Relaxed structures from a DFT study of Li on Sr's site in SrBi2Ta2O9 (Cmc21)

They can include metastable forms and reference structures, such as a clean host or a free molecule. Learned potentials proposed many of the starting structures, and made any amorphous part.

A periodic cell (Bi36LiO162Sr17Ta36, charge -1), relaxed in r2SCAN:
252
Lattice="12.5713 8.3291 0 12.5713 -8.3291 0 0 0 -16.6749" pbc="T T T"
Li 12.572 -6.469 -16.29
Bi 7.533 -1.205 -16.308
Bi 17.61 -1.205 -16.308
Bi 5.018 1.577 -16.3
Bi 20.126 1.577 -16.3
Bi 7.558 4.357 -16.311
Bi 17.586 4.357 -16.311
O 10.459 -2.715 -15.516
O 14.684 -2.714 -15.517
O 2.189 0.057 -15.498
O 22.953 0.057 -15.498
O 10.452 2.854 -15.524
O 14.691 2.855 -15.525
O 10.953 -5.515 -15.417
O 14.19 -5.514 -15.417
O 10.871 0.052 -15.406
O 14.273 0.052 -15.405
O 10.881 5.605 -15.407
O 14.261 5.606 -15.407
O 6.289 -2.674 -15.114
O 18.854 -2.673 -15.114
O 6.266 0.099 -15.106
O 18.877 0.098 -15.105
O 6.298 2.877 -15.111
O 18.845 2.877 -15.111
O 12.571 -7.2 -14.096
O 12.572 -1.621 -14.086
O 8.62 -1.001 -14.115
O 16.524 -1.002 -14.115
O 3.922 1.827 -14.131
O 21.221 1.828 -14.132
O 12.572 3.916 -14.085
O 8.624 4.559 -14.113
O 16.519 4.558 -14.113
Ta 10.496 -6.922 -14.038
Ta 14.648 -6.922 -14.038
Sr 12.572 -4.126 -13.971
Ta 10.467 -1.375 -14.02
Ta 14.676 -1.374 -14.02
Sr 12.572 1.398 -13.992
Ta 10.475 4.192 -14.023
Ta 14.668 4.192 -14.023
Sr 12.571 6.96 -14.008
Bi 7.542 -4.334 -13.535
Bi 17.601 -4.334 -13.535
Bi 5.026 -1.558 -13.527
Bi 20.118 -1.558 -13.527
Bi 7.538 1.22 -13.53
Bi 17.605 1.22 -13.529
O 10.456 -2.85 -12.743
O 14.686 -2.851 -12.744
O 2.109 -0.064 -12.742
O 23.033 -0.063 -12.741
O 10.457 2.703 -12.748
O 14.686 2.702 -12.749
O 10.887 -5.599 -12.628
O 14.256 -5.599 -12.628
O 10.87 -0.053 -12.627
O 14.273 -0.053 -12.626
O 10.878 5.506 -12.627
O 14.265 5.505 -12.627
O 6.297 -2.859 -12.331
O 18.846 -2.859 -12.332
O 6.268 -0.083 -12.332
O 18.875 -0.083 -12.332
O 6.297 2.69 -12.336
O 18.846 2.69 -12.336
O 8.624 -4.549 -11.338
O 16.519 -4.55 -11.339
O 12.572 -3.909 -11.304
O 3.945 -1.769 -11.338
O 21.198 -1.769 -11.338
O 8.62 1.01 -11.338
O 16.523 1.01 -11.338
O 12.572 1.633 -11.311
O 12.571 7.189 -11.306
Sr 12.571 -6.948 -11.216
Ta 10.472 -4.177 -11.238
Ta 14.671 -4.177 -11.238
Ta 2.097 -1.391 -11.241
Sr 12.572 -1.388 -11.212
Ta 10.47 1.384 -11.24
Ta 14.673 1.384 -11.24
Sr 12.572 4.158 -11.215
Ta 10.474 6.938 -11.241
Bi 7.537 -1.203 -10.745
Bi 17.606 -1.204 -10.745
Bi 5.029 1.572 -10.748
Bi 20.114 1.572 -10.748
Bi 7.54 4.349 -10.748
Bi 17.603 4.349 -10.748
O 10.454 -2.696 -9.966
O 14.689 -2.696 -9.967
O 2.116 0.085 -9.969
O 23.027 0.084 -9.968
O 10.458 2.859 -9.968
O 14.685 2.86 -9.968
O 10.878 -5.496 -9.846
O 14.265 -5.496 -9.846
O 10.873 0.058 -9.847
O 14.271 0.058 -9.847
O 10.875 5.611 -9.847
O 14.268 5.611 -9.847
O 6.299 -2.677 -9.552
O 18.844 -2.677 -9.552
O 6.268 0.1 -9.552
O 18.875 0.1 -9.551
O 6.299 2.876 -9.553
O 18.844 2.876 -9.554
O 8.621 -0.998 -8.557
O 16.522 -0.999 -8.557
O 3.947 1.779 -8.559
O 21.196 1.78 -8.559
O 8.623 4.551 -8.558
O 16.52 4.551 -8.558
O 12.571 -7.184 -8.531
Ta 10.473 -6.925 -8.456
Ta 14.67 -6.925 -8.456
O 12.572 -1.627 -8.532
Ta 10.47 -1.372 -8.456
Ta 14.673 -1.372 -8.456
O 12.572 3.921 -8.532
Ta 10.473 4.186 -8.453
Ta 14.67 4.186 -8.453
Sr 12.572 -4.147 -8.435
Sr 12.572 1.4 -8.435
Sr 12.571 6.952 -8.431
Bi 7.543 -4.339 -7.96
Bi 17.6 -4.339 -7.96
Bi 5.023 -1.565 -7.961
Bi 20.119 -1.565 -7.961
Bi 7.531 1.215 -7.956
Bi 17.611 1.215 -7.956
O 10.456 -2.854 -7.189
O 14.687 -2.854 -7.19
O 2.117 -0.085 -7.199
O 23.026 -0.084 -7.198
O 10.456 2.696 -7.19
O 14.687 2.696 -7.191
O 10.875 -5.605 -7.065
O 14.268 -5.606 -7.065
O 10.875 -0.053 -7.065
O 14.269 -0.053 -7.065
O 10.876 5.499 -7.065
O 14.267 5.498 -7.065
O 6.298 -2.87 -6.771
O 18.845 -2.87 -6.771
O 6.264 -0.096 -6.77
O 18.879 -0.096 -6.771
O 6.289 2.681 -6.766
O 18.854 2.682 -6.766
O 8.625 -4.546 -5.776
O 16.518 -4.546 -5.776
O 12.572 -3.911 -5.756
O 3.946 -1.782 -5.782
O 21.197 -1.782 -5.782
O 8.621 1.006 -5.776
O 16.522 1.006 -5.776
O 12.571 7.188 -5.752
Sr 12.571 -6.948 -5.653
Ta 10.476 -4.178 -5.669
Ta 14.666 -4.178 -5.669
Ta 2.1 -1.384 -5.665
Sr 12.572 -1.392 -5.654
Ta 23.043 -1.384 -5.665
Ta 10.47 1.382 -5.674
Ta 14.673 1.382 -5.674
O 12.572 1.633 -5.749
Sr 12.571 4.16 -5.653
Bi 7.528 -1.206 -5.179
Bi 17.616 -1.206 -5.179
Bi 5 1.572 -5.164
Bi 20.143 1.573 -5.163
Bi 7.538 4.343 -5.178
Bi 17.604 4.343 -5.178
O 10.455 -2.687 -4.413
O 14.688 -2.687 -4.414
O 2.135 0.096 -4.428
O 23.007 0.096 -4.427
O 10.454 2.858 -4.411
O 14.689 2.859 -4.411
O 10.878 -5.484 -4.281
O 14.265 -5.484 -4.281
O 10.874 0.056 -4.283
O 14.27 0.056 -4.283
O 10.877 5.613 -4.282
O 14.266 5.613 -4.282
O 6.295 -2.679 -3.989
O 18.848 -2.679 -3.989
O 6.26 0.104 -3.989
O 18.883 0.104 -3.989
O 6.285 2.874 -3.985
O 18.858 2.875 -3.985
O 12.571 -7.205 -3.07
O 12.572 -1.633 -2.966
O 8.622 -0.999 -2.993
O 16.522 -0.999 -2.992
O 3.91 1.801 -2.997
O 21.233 1.803 -2.998
O 12.572 3.906 -2.985
O 8.626 4.55 -2.992
O 16.517 4.55 -2.992
Ta 10.519 -6.926 -2.857
Ta 14.624 -6.925 -2.857
Sr 12.571 -4.155 -2.868
Ta 10.469 -1.377 -2.895
Ta 14.674 -1.377 -2.895
Sr 12.572 1.395 -2.876
Ta 10.479 4.188 -2.89
Ta 14.664 4.188 -2.89
Sr 12.572 6.959 -2.858
Bi 7.557 -4.342 -2.402
Bi 17.586 -4.342 -2.402
Bi 5.002 -1.571 -2.386
Bi 20.141 -1.571 -2.385
Bi 7.528 1.214 -2.408
Bi 17.615 1.214 -2.408
O 2.152 -0.137 -1.685
O 22.989 -0.137 -1.685
O 10.448 -2.87 -1.636
O 14.695 -2.871 -1.637
O 10.456 2.687 -1.635
O 14.687 2.686 -1.636
O 10.922 -5.624 -1.493
O 14.22 -5.625 -1.492
O 10.873 -0.06 -1.503
O 14.27 -0.061 -1.502
O 10.895 5.481 -1.503
O 14.248 5.481 -1.502
O 6.299 -2.868 -1.206
O 18.844 -2.868 -1.206
O 6.262 -0.093 -1.21
O 18.882 -0.093 -1.21
O 6.289 2.684 -1.216
O 18.854 2.685 -1.215
O 8.652 -4.577 -0.216
O 16.491 -4.578 -0.217
O 12.572 -3.873 -0.204
O 3.916 -1.803 -0.241
O 21.226 -1.804 -0.241
O 8.62 1.004 -0.217
O 16.524 1.004 -0.218
O 12.572 1.629 -0.188
O 12.571 7.181 -0.18
Ta 10.504 -4.197 -0.123
Ta 14.639 -4.197 -0.123
Ta 2.061 -1.356 -0.121
Sr 12.572 -1.382 -0.092
Ta 23.083 -1.356 -0.121
Ta 10.467 1.38 -0.122
Ta 14.676 1.38 -0.122
Sr 12.571 4.158 -0.09

A periodic cell (Bi36LiO162Sr17Ta36, charge +1), relaxed in r2SCAN:
252
Lattice="12.5713 8.3291 0 12.5713 -8.3291 0 0 0 -16.6749" pbc="T T T"
Li 12.575 -6.491 -16.633
Bi 7.544 -1.219 -16.312
Bi 17.593 -1.215 -16.313
O 0.606 -0.185 -16.302
Bi 4.996 1.525 -16.317
Bi 20.131 1.552 -16.296
Bi 7.45 4.279 -16.339
Bi 17.659 4.307 -16.31
O 1.916 0.078 -15.608
O 10.465 -2.747 -15.472
O 14.699 -2.716 -15.506
O 23.005 0.01 -15.459
O 10.483 2.859 -15.511
O 14.664 2.87 -15.53
O 14.223 5.647 -15.464
O 10.974 5.657 -15.476
O 10.989 -5.543 -15.423
O 14.151 -5.498 -15.39
O 10.843 0.05 -15.407
O 14.3 0.061 -15.397
O 6.344 -2.708 -15.103
O 18.783 -2.728 -15.094
O 6.267 0.075 -15.117
O 18.874 0.071 -15.104
O 6.253 2.853 -15.123
O 18.86 2.864 -15.109
O 3.857 1.624 -14.294
O 21.221 1.809 -14.167
O 8.655 4.601 -14.183
O 16.501 4.577 -14.159
O 12.571 -1.6 -14.088
O 8.615 -1.008 -14.093
O 16.526 -1.008 -14.077
O 12.571 3.945 -14.098
Ta 10.498 -6.916 -14.039
Ta 14.573 -6.852 -13.963
Sr 12.545 -4.102 -13.958
Ta 10.461 -1.364 -14.004
Ta 14.677 -1.37 -14.006
Sr 12.572 1.405 -13.995
Ta 10.489 4.198 -14.023
Ta 14.658 4.198 -14.027
Sr 12.57 6.986 -13.987
O 12.568 -7.175 -13.919
Bi 7.551 -4.333 -13.519
Bi 17.607 -4.295 -13.523
Bi 5.037 -1.564 -13.54
Bi 20.102 -1.568 -13.542
Bi 7.533 1.206 -13.524
Bi 17.598 1.2 -13.51
O 2.135 -0.089 -12.788
O 14.687 2.727 -12.753
O 10.466 -2.807 -12.693
O 14.675 -2.843 -12.728
O 22.993 -0.027 -12.701
O 10.447 2.758 -12.732
O 10.876 5.545 -12.653
O 10.835 -5.561 -12.631
O 14.325 -5.578 -12.591
O 10.87 -0.019 -12.634
O 14.268 -0.04 -12.618
O 14.263 5.521 -12.642
O 6.272 2.674 -12.354
O 6.301 -2.866 -12.329
O 18.831 -2.878 -12.348
O 6.265 -0.092 -12.329
O 18.875 -0.095 -12.317
O 18.851 2.68 -12.331
O 8.618 1.03 -11.353
O 8.609 -4.522 -11.292
O 16.527 -4.506 -11.289
O 12.579 -3.916 -11.293
O 3.946 -1.773 -11.333
O 21.188 -1.785 -11.343
Ta 2.101 -1.376 -11.251
O 16.515 1.019 -11.337
O 12.566 1.654 -11.316
O 12.567 7.206 -11.301
Sr 12.542 -6.924 -11.194
Ta 10.459 -4.166 -11.219
Ta 14.683 -4.125 -11.186
Sr 12.557 -1.378 -11.205
Ta 23.033 -1.379 -11.243
Ta 10.467 1.392 -11.232
Ta 14.663 1.394 -11.234
Sr 12.569 4.181 -11.215
Bi 7.536 -1.206 -10.749
Bi 17.592 -1.188 -10.733
Bi 5.028 1.577 -10.739
Bi 20.114 1.58 -10.742
Bi 7.553 4.359 -10.724
Bi 17.597 4.36 -10.742
O 14.697 -2.648 -9.952
O 2.121 0.125 -10.001
O 14.677 2.877 -9.968
O 10.467 -2.697 -9.926
O 23.015 0.072 -9.926
O 10.453 2.857 -9.944
O 10.866 5.608 -9.857
O 10.869 -5.493 -9.834
O 14.266 -5.465 -9.823
O 10.858 0.067 -9.847
O 14.265 0.085 -9.833
O 14.275 5.63 -9.848
O 6.301 -2.668 -9.551
O 18.846 -2.659 -9.556
O 6.274 0.112 -9.556
O 18.865 0.116 -9.542
O 6.301 2.879 -9.546
O 18.844 2.882 -9.536
O 8.614 4.562 -8.564
O 12.57 -7.175 -8.523
Ta 14.67 -6.917 -8.459
O 12.571 -1.606 -8.522
O 8.622 -0.991 -8.536
O 16.512 -0.967 -8.527
O 3.948 1.789 -8.543
O 21.192 1.791 -8.532
O 12.563 3.945 -8.524
Ta 10.471 4.2 -8.452
Ta 14.671 4.199 -8.455
O 16.523 4.557 -8.548
Ta 10.469 -6.916 -8.444
Sr 12.559 -4.137 -8.415
Ta 10.468 -1.364 -8.434
Ta 14.663 -1.349 -8.433
Sr 12.556 1.422 -8.434
Sr 12.567 6.959 -8.436
Bi 7.56 -4.339 -7.972
Bi 17.588 -4.338 -7.97
Bi 5.029 -1.558 -7.962
Bi 20.11 -1.548 -7.961
Bi 7.537 1.226 -7.973
Bi 17.606 1.239 -7.969
O 14.674 -2.837 -7.181
O 2.117 -0.09 -7.217
O 10.456 2.735 -7.151
O 14.678 2.711 -7.178
O 10.882 -5.587 -7.056
O 14.271 -5.602 -7.056
O 10.462 -2.828 -7.144
O 10.879 -0.023 -7.057
O 23.027 -0.039 -7.138
O 10.858 5.533 -7.07
O 14.267 5.509 -7.064
O 14.242 -0.03 -7.045
O 6.304 -2.874 -6.775
O 18.838 -2.86 -6.776
O 6.278 -0.086 -6.779
O 18.871 -0.07 -6.765
O 6.297 2.701 -6.766
O 18.863 2.692 -6.749
O 8.63 -4.563 -5.762
O 16.522 -4.546 -5.777
O 3.961 -1.785 -5.78
O 21.179 -1.756 -5.76
O 8.621 1.012 -5.755
O 16.51 1.005 -5.764
Ta 14.669 -4.182 -5.66
O 12.572 -3.928 -5.727
Ta 2.118 -1.375 -5.677
Ta 23.024 -1.377 -5.662
Ta 10.473 1.393 -5.656
Ta 14.658 1.376 -5.679
O 12.567 1.664 -5.716
Sr 12.559 4.183 -5.669
O 12.575 7.188 -5.72
Sr 12.582 -6.943 -5.649
Ta 10.479 -4.19 -5.65
Sr 12.56 -1.402 -5.637
Bi 7.573 -1.176 -5.217
Bi 17.569 -1.184 -5.216
Bi 4.988 1.585 -5.172
Bi 20.139 1.574 -5.176
Bi 7.512 4.33 -5.21
Bi 17.642 4.337 -5.208
O 2.163 0.115 -4.451
O 10.465 -2.705 -4.382
O 14.682 -2.671 -4.418
O 10.444 2.855 -4.353
O 14.7 2.879 -4.397
O 10.865 -5.513 -4.251
O 14.292 -5.471 -4.259
O 23.028 0.041 -4.335
O 10.876 0.052 -4.282
O 14.262 0.074 -4.273
O 10.864 5.597 -4.29
O 14.283 5.627 -4.277
O 6.336 -2.681 -4.009
O 18.808 -2.682 -4.014
O 6.263 0.079 -3.992
O 18.873 0.076 -3.988
O 6.281 2.875 -3.998
O 18.879 2.865 -3.976
O 12.618 -7.218 -3.067
O 8.626 -0.987 -3.015
O 16.517 -0.984 -3.011
O 3.931 1.814 -2.999
O 12.569 3.954 -2.961
O 8.625 4.569 -2.96
Sr 12.552 6.962 -2.973
Sr 12.586 -4.15 -2.867
O 12.571 -1.622 -2.942
Ta 10.466 -1.381 -2.885
Ta 14.676 -1.38 -2.891
Sr 12.557 1.403 -2.871
O 21.258 1.733 -2.895
Ta 10.466 4.208 -2.882
Ta 14.671 4.163 -2.937
O 16.502 4.573 -2.943
Ta 10.544 -6.937 -2.818
Ta 14.642 -6.941 -2.847
Bi 5.135 -1.538 -2.502
Bi 20 -1.545 -2.505
Bi 7.599 -4.364 -2.377
Bi 17.54 -4.365 -2.407
Bi 7.561 1.238 -2.415
Bi 17.583 1.234 -2.401
O 2.267 -0.189 -1.727
O 10.431 -2.861 -1.608
O 14.711 -2.882 -1.639
O 10.487 2.746 -1.586
O 14.659 2.73 -1.612
O 14.206 -5.671 -1.456
O 10.996 -5.63 -1.468
O 23.182 -0.118 -1.543
O 10.849 -0.039 -1.505
O 14.29 -0.05 -1.501
O 14.17 5.54 -1.485
O 10.911 5.579 -1.466
O 6.349 -2.858 -1.213
O 18.787 -2.846 -1.211
O 6.321 -0.097 -1.245
O 18.835 -0.09 -1.232
O 6.302 2.71 -1.226
O 18.853 2.693 -1.2
O 8.679 -4.62 -0.227
O 16.477 -4.613 -0.224
O 12.579 -3.848 -0.212
Ta 2.247 -1.488 -0.223
O 16.529 1.045 -0.231
O 8.608 1.059 -0.231
O 12.573 1.594 -0.184
Ta 10.527 -4.201 -0.105
Ta 14.631 -4.199 -0.105
O 4.056 -1.692 -0.059
O 21.046 -1.696 -0.102
Sr 12.573 -1.359 -0.09
Ta 22.828 -1.4 -0.089
Ta 10.46 1.383 -0.115
Ta 14.675 1.383 -0.117
Sr 12.555 4.09 -0.111

A periodic cell (Bi36LiO162Sr17Ta36, charge -1), relaxed in r2SCAN:
252
Lattice="12.5713 8.3291 0 12.5713 -8.3291 0 0 0 -16.6749" pbc="T T T"
Bi 7.53 -1.206 -16.308
Bi 17.612 -1.206 -16.309
Bi 5.016 1.573 -16.297
Bi 20.127 1.573 -16.296
Bi 7.559 4.357 -16.308
Bi 17.584 4.356 -16.308
O 10.452 -2.714 -15.518
O 14.689 -2.716 -15.516
O 2.169 0.033 -15.48
O 22.97 0.037 -15.484
O 10.452 2.849 -15.524
O 14.691 2.847 -15.523
O 10.957 -5.516 -15.431
O 14.183 -5.519 -15.433
O 10.873 0.049 -15.409
O 14.269 0.048 -15.409
O 10.881 5.595 -15.412
O 14.261 5.593 -15.413
O 6.289 -2.674 -15.116
O 18.854 -2.674 -15.116
O 6.265 0.098 -15.106
O 18.877 0.098 -15.106
O 6.297 2.876 -15.111
O 18.845 2.876 -15.111
Ta 10.515 -6.919 -14.056
Ta 14.626 -6.918 -14.057
O 12.571 -1.628 -14.09
O 8.621 -0.998 -14.117
O 16.521 -0.999 -14.117
O 3.91 1.832 -14.148
O 21.231 1.832 -14.148
O 12.571 3.914 -14.084
O 8.624 4.556 -14.113
O 16.519 4.555 -14.113
O 12.57 -7.2 -13.994
Sr 12.571 -4.136 -13.981
Ta 10.468 -1.369 -14.015
Ta 14.674 -1.369 -14.015
Sr 12.571 1.401 -13.995
Ta 10.476 4.192 -14.025
Ta 14.667 4.192 -14.025
Sr 12.572 6.965 -14.016
Bi 7.548 -4.341 -13.535
Bi 17.594 -4.34 -13.535
Bi 5.023 -1.561 -13.524
Bi 20.12 -1.561 -13.524
Bi 7.537 1.22 -13.529
Bi 17.605 1.22 -13.529
O 10.453 -2.844 -12.741
O 14.689 -2.844 -12.741
O 2.132 -0.056 -12.736
O 23.008 -0.058 -12.738
O 10.456 2.702 -12.749
O 14.686 2.702 -12.749
O 10.869 -5.587 -12.634
O 14.272 -5.586 -12.635
O 14.268 -0.05 -12.628
O 10.874 -0.05 -12.628
O 10.878 5.508 -12.631
O 14.265 5.508 -12.632
O 6.298 -2.862 -12.332
O 18.844 -2.861 -12.332
O 6.267 -0.084 -12.333
O 18.875 -0.085 -12.332
O 6.292 2.686 -12.337
O 18.85 2.686 -12.337
O 8.619 -4.546 -11.333
O 16.523 -4.546 -11.333
O 12.571 -3.912 -11.305
O 3.946 -1.777 -11.336
O 21.196 -1.777 -11.336
Ta 2.098 -1.382 -11.251
Ta 23.044 -1.383 -11.251
O 8.621 1.008 -11.34
O 16.521 1.008 -11.34
O 12.571 1.636 -11.31
O 12.571 7.193 -11.314
Sr 12.571 -6.941 -11.234
Ta 10.47 -4.18 -11.242
Ta 14.672 -4.179 -11.242
Sr 12.571 -1.392 -11.211
Ta 10.47 1.387 -11.24
Ta 14.672 1.387 -11.24
Sr 12.571 4.164 -11.218
Bi 7.54 4.35 -10.751
Bi 17.602 4.349 -10.751
Bi 7.536 -1.205 -10.749
Bi 17.605 -1.206 -10.748
Bi 5.025 1.571 -10.748
Bi 20.117 1.571 -10.748
O 10.455 -2.695 -9.968
O 14.687 -2.695 -9.968
O 2.115 0.08 -9.962
O 23.027 0.081 -9.964
O 10.456 2.86 -9.969
O 14.686 2.861 -9.969
O 10.875 5.613 -9.852
O 14.267 5.613 -9.852
O 10.876 -5.496 -9.847
O 14.267 -5.497 -9.848
O 10.872 0.059 -9.849
O 14.27 0.058 -9.848
O 6.299 -2.679 -9.553
O 18.843 -2.679 -9.553
O 6.266 0.098 -9.553
O 18.876 0.097 -9.553
O 6.297 2.874 -9.554
O 18.845 2.874 -9.554
O 8.62 -0.998 -8.558
O 16.522 -0.999 -8.558
O 3.945 1.78 -8.557
O 21.197 1.781 -8.558
O 8.622 4.554 -8.559
O 16.52 4.554 -8.559
O 12.571 -7.181 -8.529
Ta 10.474 -6.926 -8.458
Ta 14.668 -6.925 -8.458
O 12.571 -1.628 -8.532
Ta 10.469 -1.373 -8.46
Ta 14.673 -1.373 -8.46
O 12.571 3.923 -8.533
Ta 10.474 4.192 -8.459
Ta 14.668 4.192 -8.459
Sr 12.571 -4.147 -8.438
Sr 12.571 1.402 -8.437
Sr 12.571 6.954 -8.437
Bi 7.542 -4.339 -7.965
Bi 17.6 -4.339 -7.965
Bi 5.022 -1.565 -7.966
Bi 20.12 -1.565 -7.966
Bi 7.53 1.215 -7.961
Bi 17.612 1.215 -7.961
O 10.455 -2.853 -7.189
O 14.687 -2.853 -7.189
O 2.116 -0.079 -7.192
O 23.026 -0.08 -7.193
O 10.457 2.699 -7.193
O 14.685 2.699 -7.194
O 10.875 -5.604 -7.065
O 14.266 -5.604 -7.065
O 10.874 -0.052 -7.069
O 14.268 -0.053 -7.068
O 10.876 5.503 -7.067
O 14.266 5.503 -7.067
O 6.297 -2.868 -6.774
O 18.845 -2.868 -6.774
O 6.261 -0.094 -6.772
O 18.882 -0.094 -6.772
O 6.287 2.681 -6.768
O 18.855 2.681 -6.768
O 8.624 -4.546 -5.775
O 16.518 -4.546 -5.775
O 12.571 -3.911 -5.755
O 3.946 -1.781 -5.783
O 21.196 -1.781 -5.782
O 8.62 1.005 -5.78
O 16.522 1.005 -5.78
O 12.571 1.63 -5.751
Sr 12.571 -6.947 -5.654
Ta 10.475 -4.179 -5.673
Ta 14.667 -4.179 -5.672
Ta 2.1 -1.384 -5.666
Sr 12.571 -1.391 -5.66
Ta 23.043 -1.384 -5.666
Ta 10.469 1.383 -5.681
Ta 14.673 1.383 -5.681
Sr 12.571 4.158 -5.657
O 12.571 7.189 -5.749
Bi 7.523 -1.206 -5.182
Bi 17.619 -1.206 -5.181
Bi 5.002 1.573 -5.17
Bi 20.141 1.573 -5.17
Bi 7.542 4.345 -5.183
Bi 17.601 4.345 -5.183
O 10.457 -2.689 -4.413
O 14.685 -2.689 -4.413
O 2.135 0.093 -4.419
O 23.007 0.094 -4.42
O 10.453 2.857 -4.415
O 14.69 2.857 -4.415
O 10.878 -5.484 -4.278
O 14.263 -5.484 -4.279
O 10.87 0.055 -4.287
O 14.272 0.055 -4.286
O 10.876 5.61 -4.286
O 14.266 5.609 -4.286
O 6.292 -2.68 -3.991
O 18.85 -2.681 -3.991
O 6.258 0.105 -3.991
O 18.884 0.105 -3.991
O 6.287 2.874 -3.99
O 18.855 2.874 -3.99
O 12.571 -7.211 -3.067
O 12.571 -1.629 -2.969
O 8.62 -1.003 -2.994
O 16.523 -1.004 -2.994
O 3.905 1.811 -2.989
O 21.238 1.811 -2.989
O 12.571 3.903 -2.987
O 8.624 4.547 -2.998
O 16.518 4.546 -2.998
Ta 10.519 -6.926 -2.857
Ta 14.623 -6.926 -2.858
Sr 12.571 -4.142 -2.883
Ta 10.467 -1.374 -2.902
Ta 14.675 -1.373 -2.902
Sr 12.571 1.393 -2.88
Ta 10.478 4.184 -2.893
Ta 14.665 4.184 -2.894
Sr 12.571 6.953 -2.862
Bi 7.545 -4.34 -2.411
Bi 17.598 -4.34 -2.412
Bi 4.998 -1.572 -2.385
Bi 20.146 -1.572 -2.384
Bi 7.527 1.213 -2.408
Bi 17.615 1.212 -2.407
O 2.154 -0.133 -1.677
O 22.988 -0.135 -1.68
O 10.451 -2.877 -1.642
O 14.691 -2.876 -1.641
O 10.455 2.682 -1.639
O 14.687 2.682 -1.639
O 10.961 -5.639 -1.474
O 14.181 -5.637 -1.476
O 10.872 -0.066 -1.503
O 14.27 -0.065 -1.504
O 10.888 5.476 -1.509
O 14.255 5.477 -1.509
O 6.294 -2.869 -1.208
O 18.849 -2.869 -1.208
O 6.261 -0.097 -1.212
O 18.882 -0.097 -1.212
O 6.292 2.683 -1.219
O 18.85 2.684 -1.219
O 8.644 -4.579 -0.223
O 16.498 -4.579 -0.223
O 12.571 -3.893 -0.198
O 3.914 -1.805 -0.242
O 21.228 -1.806 -0.243
O 8.62 1.001 -0.22
O 16.523 1.001 -0.22
O 12.571 1.628 -0.193
O 12.57 7.147 -0.194
Li 12.573 -6.149 -0.068
Ta 10.484 -4.183 -0.122
Ta 14.658 -4.182 -0.122
Ta 2.056 -1.361 -0.124
Sr 12.571 -1.387 -0.095
Ta 10.468 1.378 -0.123
Ta 14.675 1.378 -0.123
Sr 12.571 4.158 -0.096
Ta 10.516 6.968 -0.124
